Simulation summary

| formula | symmetry | case | measured | method | remark | result |
|---|---|---|---|---|---|---|
| Zr8Au(001) | No. 139 | 8.4-Å-thick slab | - | HSE | doubtful: it includes the strain energy of another functional's geometry | γ_surf 1.47 J/m^2 |
| MgTl2MnF6 | Fm-3m | S substituting for F, 1 in 18 | - | SOGGA | doubtful: the moment doesn't fit the electron count, so bands are partly filled on this k-mesh | M_tot per cell 14.81 μB; maximum site-projected spin moment 4.546 μB |
| Mg6AuZn | I4/mmm | (100) surface, 11.4 Å film | - | GGA-PBEsol | doubtful | work function φ 3.91 eV |
| SrAuO2 | C2/m | P substituting for O (4-fold site), 1 in 12 | - | r²SCAN | - | M_tot per cell 1 μB; maximum site-projected spin moment 0.364 μB |
| Ba2MgGa3Al4 | No. 115 | neutral Va_{Al} (site 2 of 3), 30 atoms/cell | - | GGA-PBEsol | - | density of states N(E) averaged over approximately E_F ± 0.4 eV 0.325 states/eV per atom |
| Mg2MnIr5B2 | P4/mbm | Ru substituting for Ir (4-fold site), 1 in 20 | - | r²SCAN | not the ground state | a-axis lattice constant 9.403 Å; c-axis length 2.922 Å; average nearest-neighbor distance at the 4-coordinate dopant site 2.192 Å; relative variation of the volume per atom -0.196 % |
| Ba3Sr4 | No. 139 | - | - | HSE | - | density of states N(E) averaged over approximately E_F ± 0.2 eV 1.195 states/eV per atom |
| Sr2CuZn2Sb3 | P63/mmc | Mg substituting for Cu, 1 in 6 | - | GGA-PBEsol | - | energy of substitution 0.44 eV |
| Mg3LaAl8 | No. 156 | Ge_{Al} (site 1 of 4), dopant: Ge, 12.5% | - | SG4 | - | density of states N(E) averaged over approximately E_F ± 0.4 eV 0.451 states/eV per atom |
| Mg4Ni2PdCu | No. 12 | - | - | HSE12 | - | calculated bandgap 0.00 eV |
| Cd3O2S(010) | No. 9 | 17.0-Å-thick slab | - | HSE | - | γ_surf 0.52 J/m^2 |
| RbCdInI6 | No. 149 | - | - | MGGAC | - | calculated bandgap 2.76 eV |
| CrMn2SbO6 | P21/c | neutral O vacancy (site 2 of 3), 40-atom cell | - | HSE | not the ground state | calculated maximum gap around the Fermi energy 2.179 eV; calculated occupied-unoccupied gap 2.179 eV; M_tot per cell 52 μB; maximum site-projected spin moment 4.397 μB |
| Au3Ge2 | No. 2 | - | - | r²SCAN | - | atomic volume 18.9 Å³ per atom |
| Hf2Pt3Pd(110) | No. 99 | 4.8-Å-thick slab | - | r²SCAN | - | γ_surf 1.58 J/m^2 |
| ZrHf2S | Cmcm | - | - | GGA-PBEsol | - | E_form -0.86 eV per atom |
| IrPtNi2Al4 | I4mm | - | - | MACE-MPA-0 (machine-learned potential) | without LO-TO splitting | highest phonon wavenumber at q = 0 (without LO–TO splitting) 329 1/cm |
| Ni6SiS2 | No. 107 | neutral Ni_{Si}, 36 atoms/cell | - | r2SCAN+rVV10 | - | density of states N(E) averaged over approximately E_F ± 0.4 eV 0.662 states/eV per atom; electron spin polarization in an energy window around E_F -9.10 %; M_tot per cell 2.624 μB; maximum site-projected spin moment 1.071 μB |
| Cd7S2Se3Te2 | No. 8 | Cl_{Te} (site 1 of 2), 1 of 6 replaced | - | r²SCAN | - | energy of substitution -0.11 eV |
| PtNi2Sn4 | R-3m | neutral Pt-on-Sn antisite (10-fold site), 28-atom cell, from the pure elements | - | r²SCAN | - | ΔE_f 0.18 eV |
| Heusler V3Al(110) | - | 6.4-Å-thick slab | - | r²SCAN | - | density of states N(E) averaged over approximately E_F ± 0.2 eV 1.030 states/eV per atom |
| Ca6VS4O4 | No. 139 | - | - | GGA-PBEsol | - | atomic volume 18.8 Å³ per atom |
| YMn4Si2 | No. 65 | - | - | GGA-PBEsol | - | density of states N(E) averaged over approximately E_F ± 0.2 eV 0.652 states/eV per atom; Voigt–Reuss–Hill shear modulus 130.2 GPa; polycrystalline Young's modulus (Hill) 316.6 GPa; Poisson's ratio (Voigt–Reuss–Hill average) 0.216; longitudinal wave velocity of the polycrystalline aggregate 7.478 km s⁻¹; speed of sound (shear waves, polycrystal) 4.503 km s⁻¹ |
| CsGaS3 | No. 14 | - | band gap 2.78 eV (powder, optical absorption edge) | DSH | - | calculated maximum gap around the Fermi energy 5.019 eV; calculated occupied-unoccupied gap 5.019 eV |
| CuZn2Al | No. 139 | neutral Va_{Zn}, 36 atoms/cell | - | GGA-PBEsol | - | density of states N(E) averaged over approximately E_F ± 0.4 eV 0.344 states/eV per atom |
| Ti10Ga6N | P-31m | Nb substituting for Ti (site 1 of 3), 1 in 20 | - | r²SCAN | - | a-axis lattice constant 7.575 Å; c-axis length 5.257 Å; average nearest-neighbor distance at the 8-coordinate dopant site 2.682 Å; relative variation of the volume per atom 0.279 % |
| BaOsCoO6(11-20) | No. 149 | 7.6-Å-thick slab | - | r²SCAN | - | EA 5.24 eV |
| YGe(100) | No. 62 | 3.9-Å-thick slab | - | TM | doubtful: it includes the strain energy of another functional's geometry | γ_surf 1.84 J/m^2 |
| InSnBi | - | thin film exposing the (100) face, thickness ≈ 9 Å, Tl substituted for the outermost In | - | rev-vdW-DF2 | - | density of states N(E) averaged over approximately E_F ± 0.2 eV 0.546 states/eV per atom |
| Pd3NiCu2(110) | No. 123 | 6.2-Å-thick slab | - | r²SCAN | - | work function φ 4.94 eV |
| ScAgZn2 | No. 216 | - | - | HSEsol | - | density of states N(E) averaged over approximately E_F ± 0.4 eV 0.333 states/eV per atom |
| YZnGa3 | - | thin film exposing the (100) face, around 8 Å in thickness | - | GGA-PBEsol | - | calculated bandgap 0.00 eV |